How well do first-principles methods describe Fe2(SO4)3 (P21/c)?

### Formation energy
| source | value | notes |
|---|---|---|
| HSE06 | -1.515 eV/atom | calculated |
| r2SCAN+U | -1.603 eV/atom | calculated |
| measured | -2585.2 kJ/mol, or -1.5761 eV/atom | formation enthalpy, monoclinic, 298.15 K, acid solution calorimetry |

### Curie-Weiss temperature
| source | value | notes |
|---|---|---|
| r2SCAN+U | -78 K | calculated |
| measured | -82 K | monoclinic, fit above 60 K, magnetic susceptibility |

### Curie temperature
| source | value | notes |
|---|---|---|
| r2SCAN+U | 32 K | calculated |
| measured | 28.8 K | monoclinic, L-type ferrimagnetic ordering temperature |

### Volume
| source | value | notes |
|---|---|---|
| HSE06 | 12.49 Å³/atom | calculated |
| r2SCAN+U | 12.28 Å³/atom | calculated |
| measured | 12.11 Å³/atom | diffraction |
| measured | 11.60 Å³/atom | diffraction |